DFT results

crystal; space group; case; theory; remark; result; observed
ordered Cd₀.₁₂₅Hg₀.₃₇₅Zn₀.₅Te; P3m1; -; HSE06; -; calculated band gap 0.8 eV; -
Co2PtNi2Al5; P4mm; P4mm order with 27% unlike pairs; r2SCAN; -; volume 12 Å³ per atom; -
ordered Mg₀.₃₇₅Cd₀.₂₅Zn₀.₃₇₅O; Cm; at 3 GPa; PBEsol; -; electron effective mass 0.21 electron masses; -
Ni₂SnSb; P6̄m2; -; HSE06; -; "density of states within about 0.2 eV of the Fermi level 0.342 states/eV per atom; mean Fermi velocity 9.541 10⁵ m/s"; -
Zr₂ScNi₃; Immm; -; r2SCAN; -; volume 16 Å³ per atom; -
Nb₂MnFeIr₂Al₂; P4̄m2; -; r2SCAN; without LO-TO splitting; highest zone-center phonon 358 cm⁻¹; -
C11b Cr₂Al; -; [100] axis strained by +2%, remaining dimensions unchanged; HSE06; -; calculated band gap 0.0 eV; -
Zr₂N₂O; C2/m; biaxially strained by +2% in the (100) plane; PBEsol; -; calculated smallest direct gap 1.863 eV; -
Ti₆Fe₂Co₃Ir; I4mm; (110) in-plane biaxial strain of -4.5%, no out-of-plane cell relaxation; r2SCAN; doubtful; "energy relative to the unstrained cell 73.92 meV/atom; mean in-plane stress, positive in tension -21.29 GPa"; -
K₂InYI₆; R3; -; r2SCAN; -; hole mass (harmonic mean over directions) 1.166 m_e; -
CuSn₂O₃; P4mm; uniaxially strained by -1.5% along [110]; LDA; -; density of states within about 0.4 eV of the Fermi level 0.307 states/eV per atom; -
Pd₇Tl; Fm3̄m; -; r2SCAN; -; "density 12.55 g/cm³; mean distance to the nearest neighbour 2.811 Å; lattice constant a 7.951 Å; mean distance from the Tl site to its 12 nearest neighbours 2.811 Å"; -
B1 NbC; -; -; MEAM (force field); -; volume 12 Å³ per atom; volume = 11.16 Å³/atom (diffraction)
Co3Al2Si; P4/mmm; spins ferromagnetic; RPA@PBEsol; doubtful: it includes the strain energy of another functional's geometry; formation energy -0.4 eV per atom; -
CaAu₄In₂Sn; R3̄m; -; HSEsol+SOC; doubtful: it relaxed to a cell whose proportions differ from the given one's by over 8%; density of states within about 0.2 eV of the Fermi level 0.311 states/eV per atom; -
Ti2AlO; P63/mmc; -; HISS; -; calculated band gap 0.0 eV; -